Simulation summary

compound & space group & system & method & remark & result & experiment \\
\hline
Rh2PtAl3 & P4/mmm & - & PET-OMAD-S (machine-learned potential) & - & lowest Γ-point phonon frequency excluding acoustic modes (imaginary reported as negative) 92.43 1/cm & - \\
Fr2KInH2F4 & I4/mmm & - & HSE & - & m_e* 0.74 m₀ & - \\
Pb3Nb2O8 & R-3m & - & MACE-MPA-0 (machine-learned potential) & - & lowest Γ-point phonon frequency excluding acoustic modes (imaginary reported as negative) -57.35 1/cm & - \\
SrAu2MgGe & Imm2 & - & HSE & - & D(E) averaged from about 0.2 eV below to about 0.2 eV above E_F 0.398 states/eV per atom & - \\
Ca2PtBi3 & R32 & - & GGA-PBEsol & - & bulk modulus B 48 GPa & - \\
TaNbPt2 & C2/m & - & HSE & - & mean atomic volume 16.1 Å³/atom & - \\
CdAlSbSe & R3m & biaxial ε_∥ = -2.4%, (0001) plane & LDA & - & E(ε) − E(0) 11.19 meV/atom; average in-plane stress (tensile positive) -2.760 GPa & - \\
Sr2N2Cl & C2/c & - & r²SCAN & - & Debye temperature (elastic) 319.0 K & - \\
NbRu2Al & Fm-3m & +1.5% uniaxial strain along [111] & HSE & - & mean atomic volume 14.5 Å³/atom & unstrained NbRu2Al (Fm-3m): volume = 14.43 Å³/atom (diffraction) \\
Al3As2N & Cmc21 & - & GGA-PBEsol & - & hole conductivity effective mass (directional harmonic mean) 0.493 m₀; polycrystalline shear modulus in the Voigt-Reuss-Hill approximation 50.45 GPa; VRH-averaged elastic modulus E 129.9 GPa; maximum zone-centre phonon frequency ω_max of the modelled cell 619.1 1/cm; excess enthalpy over a mechanical mixture of P63mc AlN and P63mc AlAs 120.5 meV/atom; polycrystalline Poisson's ratio ν (Hill average) 0.287 & - \\
SrGaTlS4 & P4/nbm & - & r²SCAN & - & mean atomic volume 25.1 Å³/atom & - \\
NbTe2Br2 & P-1 & biaxial ε_∥ = +1.5%, (001) plane & r2SCAN+D3(BJ) & - & lowest Γ-point phonon frequency excluding acoustic modes (imaginary reported as negative) 53.59 1/cm & - \\
Nb2Ru & I4/mmm & - & GGA-PBEsol & - & formation enthalpy -0.17 eV/atom & - \\
Zn3SnSeTe3 & P4/mmm & - & r²SCAN & without LO-TO splitting & top zone-centre optical mode 174 1/cm & - \\
Sn3Si6C & Imm2 & under biaxial strain of +3% in the (001) plane, other dimensions fixed & PET-OMat-S (machine-learned potential) & - & lowest Γ-point phonon frequency excluding acoustic modes (imaginary reported as negative) -131.1 1/cm & - \\
Pt4NbW3 & I4/mmm & - & PET-MAD-S 1.6 (machine-learned potential) & - & formation enthalpy -0.33 eV/atom & - \\
Sn2Ge5Si & P3m1 & +3% uniaxial deformation along [0001] & optPBE-vdW & - & E(ε) − E(0) 7.952 meV/atom; uniaxial tensile stress (negative in compression) 3.156 GPa & - \\
15R-ZnS & - & +3.6% uniaxial deformation along [11-20] & GGA-PBEsol & - & E(ε) − E(0) 6.929 meV/atom; uniaxial tensile stress (negative in compression) 3.188 GPa & - \\
Mg2CdZnS4 & R3m & - & SevenNet-l3i5 (machine-learned potential) & - & mean atomic volume 23.1 Å³/atom & - \\
ScZn2NiB & P4/mmm & - & LDA & - & D(E) averaged from about 0.2 eV below to about 0.2 eV above E_F 0.386 states/eV per atom & - \\
Ti2ZnSi & P4/mmm & - & r²SCAN & - & mean atomic volume 14.7 Å³/atom & - \\
alpha-Ti & - & - & r²SCAN & - & lattice parameter along the a axis 2.936 Å; lattice constant c 4.639 Å; ρ 4.591 g/cm³; mean NN distance 2.873 Å; avg. distance from Ti to its 12 NNs 2.904 Å & a = 2.95, c = 4.72 Å, density = 4.5 g/cm³ (α, hexagonal) \\
Ba5Se4Te & Immm & - & GGA-PBEsol & - & lowest Γ-point phonon frequency excluding acoustic modes (imaginary reported as negative) 44.38 1/cm; mean high-frequency relative permittivity 5.679; directionally averaged long-wavelength refractive index 2.383 & - \\
L12 MnNi3 & - & biaxial ε_∥ = +0.8%, (001) plane & TM & - & total magnetic moment per atom 1.29 μ_B/atom & unstrained MnNi3 (Cu3Au type, Pm-3m): saturation moment per atom = 1.1 μB (0 K, ordered state) \\